{"formula": "(110)-oriented Ca3Ag2Zn surface", "sg": "#123", "case": "10.2 Å thick layer", "xc": "r2SCAN+SOC", "theoretical Eg [eV]": 0.00}
{"formula": "(010)-oriented MgZn4O5 surface", "sg": "#71", "case": "4.3 Å thick layer", "xc": "r2SCAN", "E_vac − E_CBM [eV]": 3.45, "measured": "Zn0.8Mg0.2O (P63mc): electron affinity = 3.7 eV (film, UPS and UV-vis Tauc gap)"}
{"formula": "Ca3Cu2O5", "sg": "#71", "xc": "SOGGA11", "density of states N(E) averaged over approximately EF ± 0.4 eV [states/eV per atom]": 0.197}
{"formula": "D019 Fe3Ga", "sg": "P63/mmc", "case": "Co substituting for Ga, 1 in 6", "xc": "HSE06", "density of states N(E) averaged over approximately EF ± 0.4 eV [states/eV per atom]": 0.340, "spin polarisation near the Fermi level [%]": -34.39, "total spin magnetic moment of the cell [Bohr magnetons]": 54.48, "maximum atom-resolved spin moment [Bohr magnetons]": 3.166}
{"formula": "(100)-oriented NbIr surface", "sg": "#51", "case": "6.8 Å thick layer", "xc": "PET-OMAD-S (machine-learned potential)", "γ_surf [J/m^2]": 2.44}
{"formula": "(100)-oriented Tl2CdGeS4 surface", "sg": "#121", "case": "7.7 Å thick layer", "xc": "MGGAC", "E_vac − E_VBM [eV]": 6.56}
{"formula": "(100)-oriented Fr2PtH2 surface", "sg": "#139", "case": "8.8 Å thick layer", "xc": "r2SCAN+SOC", "remark": "doubtful: it includes the strain energy of another functional's geometry", "γ_surf [J/m^2]": 0.41}
{"formula": "Ca3Au4Sn", "sg": "R-3m", "case": "In substituting for Au (14-fold site), 1 in 16", "xc": "r2SCAN", "substitutional energy [eV]": 0.67}
{"formula": "CaEuGeAs2", "sg": "Cm", "xc": "PBEsol", "average bond length from Ca to its 6 closest atoms [Å]": 3.050, "average bond length from Eu to its 6 closest atoms [Å]": 3.057}
{"formula": "MgCu8In3", "sg": "#156", "xc": "r2SCAN", "density of states N(E) averaged over approximately EF ± 0.4 eV [states/eV per atom]": 0.248}
{"formula": "Zr2TaSe5Te", "sg": "Cm", "xc": "rVV10", "E_form [eV per atom]": -1.01}
{"formula": "(001)-oriented GdBiO4 surface", "sg": "#14", "case": "3.9 Å thick layer", "xc": "SevenNet-l3i5 (machine-learned potential)", "γ_surf [J/m^2]": 0.87}
{"formula": "V3MoO6", "sg": "#146", "case": "chlorine substitutional on oxygen (site 2 of 2), substitution level 1/24", "xc": "r2SCAN", "remark": "doubtful", "density of states N(E) averaged over approximately EF ± 0.4 eV [states/eV per atom]": 0.388, "spin polarisation near the Fermi level [%]": 79.84, "total spin magnetic moment of the cell [Bohr magnetons]": 13, "maximum atom-resolved spin moment [Bohr magnetons]": 1.679}
{"formula": "ZrAu2", "case": "(100) surface slab, thickness ≈ 7 Å, Ag substituted for the outermost Au", "xc": "HSE12s", "electron work function [eV]": 3.73}
{"formula": "TaW4Mo", "sg": "#11", "case": "neutral antisite tungsten on the molybdenum sublattice, supercell of 24 atoms", "xc": "PBEsol", "density of states N(E) averaged over approximately EF ± 0.4 eV [states/eV per atom]": 0.413}
{"formula": "(010)-oriented BaAg2VS4 surface", "sg": "#23", "case": "10.5 Å thick layer", "xc": "PBEsol+DMFT", "theoretical Eg [eV]": 0.00}
{"formula": "LaY2Al9", "sg": "#12", "case": "neutral antisite yttrium on the aluminum sublattice (site 1 of 3), supercell of 36 atoms", "xc": "r2SCAN", "density of states N(E) averaged over approximately EF ± 0.4 eV [states/eV per atom]": 0.515}
{"formula": "Sn4TeS7", "sg": "#156", "case": "freestanding sheet, 2L", "xc": "GW (G₀W₀@r2SCAN)", "theoretical Eg [eV]": 1.86}
{"formula": "Ti3SnH", "sg": "Pm-3m", "xc": "r2SCAN+SOC", "density of states N(E) averaged over approximately EF ± 0.4 eV [states/eV per atom]": 0.945}
{"formula": "Ca3Ru4Ga4", "sg": "#217", "xc": "r2SCAN", "density of states N(E) averaged over approximately EF ± 0.4 eV [states/eV per atom]": 0.566}
{"formula": "RbKSe5", "sg": "#8", "case": "neutral selenium-site vacancy (4-fold site), 28 atoms per supercell, pure elements as reference", "xc": "HSE06", "remark": "doubtful: it includes the strain energy of another functional's geometry", "formation energy E_f [eV]": 1.36}
{"formula": "Ag5PO4Se", "sg": "#129", "case": "tin substitutional on phosphorus, substitution level 1/4", "xc": "PET-OMAD-S (machine-learned potential)", "substitutional energy [eV]": 4.65}
{"formula": "(10-10)-oriented CuAuO2 surface", "sg": "#194", "case": "12.9 Å thick layer", "xc": "r2SCAN", "net spin moment [Bohr magnetons per atom]": 0.36}
{"formula": "Ag3PS4", "sg": "Pmn21", "case": "Zr substituting for Ag (site 1 of 2), 1 in 12", "xc": "HSE06", "theoretical max. energy gap near EF [eV]": 0.823, "theoretical energy separation between the highest filled and lowest empty states [eV]": 0.823, "total spin magnetic moment of the cell [Bohr magnetons]": 1, "maximum atom-resolved spin moment [Bohr magnetons]": 0.311, "measured": "undoped Ag3PS4 (Pmn21): optical gap = 2.43 eV (at room temperature, by diffuse reflectance)"}